Computed values

beta-Ag$_3$O$_4$V, (101) surface plane by DFT-r2SCAN → specific surface energy 0.45 J m-2
NSnTi$_2$ [P6$_3$/mmc] by OFR2 → calculated density 6.63 g cm⁻³, density of states at the Fermi energy 0.72 per eV per atom
Ba$_3$O$_4$ [Cmcm] by DFT-HSE06 → theoretical minimum vertical gap between the valence and conduction bands 3.16 eV, bandgap calculated with spin–orbit coupling (SOC) 3.10 eV
Y3HfN4 [Cmmm], interstitial He by DFT-r2SCAN → binding energy E$_b$ of one inserted He atom -2.61 eV, ΔV$_{rel}$(He_i) 4.2 Å^3, Δμ$_{tot}$ of the cell upon incorporation of a single He atom 0.00 μB
O$_{46}$W$_{11}$Y$_8$ [P2], (001) surface plane, on: anion by r2SCAN+U → ΔE_H* (anion site) -3.27 eV
InK$_2$NbO$_5$ [Ima2] by DFT-r2SCAN → calculated density 4.17 g cm⁻³, energy relative to competing phases 118 meV per atom, cohesive energy per atom 4.98 eV atom⁻¹
Cu2CdGe4S10 [I-42d] by DFT-r2SCAN → V/N 21.5 Å³/atom
Ca$_2$O$_3$Sr [I4/mmm] by HSEsol → net magnetization 0.00 Bohr magnetons per atom
Y8ZrN11 [P4mm] by DFT-r2SCAN → rigidity modulus 61 GPa, E-modulus 161 GPa
Hg$_2$Te$_3$Zn [Cc] by r2SCAN+rVV10 → calculated density 7.28 g cm⁻³, energy relative to competing phases 5 meV per atom, cohesive energy per atom 2.06 eV atom⁻¹
chalcopyrite AlCuS$_2$ by r2SCANh → theoretical E$_{gap}$ 3.01 eV; vs observed: band gap 3.49 eV (chalcopyrite)
GaZr6N4 [Cmcm], neutral N vacancy by DFT-r2SCAN → vacancy-induced change in total magnetic moment 0.00 μB
Hg$_2$In$_3$S$_{12}$ScSn$_2$ [Imm2], (110) surface plane by r2SCAN+rVV10 → specific surface energy 0.52 J m-2
SnTaS2 [R-3m], (0001) surface by DFT-PBEsol → specific surface energy 0.05 J m-2
PbMg15Te16 [P-4m2] by DFT-r2SCAN → rigidity modulus 10 GPa, E-modulus 28 GPa
Sr3SiO [P63cm] by DFT-HSE06 → net magnetization 0.00 Bohr magnetons per atom
CuInSSe$_2$Zr [P-3m1] by r2SCAN+rVV10 → formation energy per atom -0.88 eV atom⁻¹
Cd3Sb2O6 [Pbam] by DFT-HSE06 → theoretical E$_{gap}$ 3.67 eV
Ag$_7$CuGa$_7$MnO$_8$S$_8$ [P1] by DFT-HSE06 → theoretical E$_{gap}$ 0.76 eV
Co4AsP3 [P21/m], (001) surface by DFT-r2SCAN → non-dissociative H$_2$ adsorption energy with the r2SCAN functional -0.19 eV
Ba$_3$Cu$_2$Mg$_2$P$_4$ [P-3m1] by DFT-HSE06 → net magnetization 0.00 Bohr magnetons per atom
Hf2ZnSbAs2 [P-4m2] by DFT (LDA) → bulk modulus K 122 GPa
CsAlTe2 [C2/c] by G0W0@r2SCAN → theoretical E$_g$,dir − E$_g$ (G0W0, no excitonic effects) 0.29 eV
LaNb4S8 [P63/mmc] by DFT-r2SCAN (remark: the magnetic order is undecided) → net magnetization 0.04 Bohr magnetons per atom
SrAu2S2 [I41/amd] by r2SCAN+rVV10 → bulk modulus K 46 GPa
Cs2Pt4Ge3Si [Pnma], (001) surface by RPBE → specific surface energy 0.19 J m-2
CdNb$_6$O$_{26}$Ti$_5$ [P2/m] by DFT-r2SCAN → V/N 13.2 Å³/atom
Ge$_3$V$_5$ [I4/mcm] by DFT-r2SCAN → V/N 13.8 Å³/atom; vs observed: Ge3V5 (P63/mcm): volume 14.23 Å³/atom (diffraction)
AlO$_4$W [C2/m] by DFT-r2SCAN → formation energy per atom -2.71 eV atom⁻¹
HgIn14Ge6S28 [P-1] by r2SCANh → V/N 23.1 Å³/atom
GeMo$_2$Si$_5$W [Cmmm], $\mathrm{H_{i}}$ by DFT-r2SCAN (remark: in a cell of 36 atoms) → binding energy E$_b$ of one inserted H atom -1.34 eV, ΔV$_{rel}$(H_i) 3.1 Å^3
Fe4Ni5Al10 [I4/m], neutral Fe vacancy by DFT-r2SCAN → vacancy-induced change in total magnetic moment 1.32 μB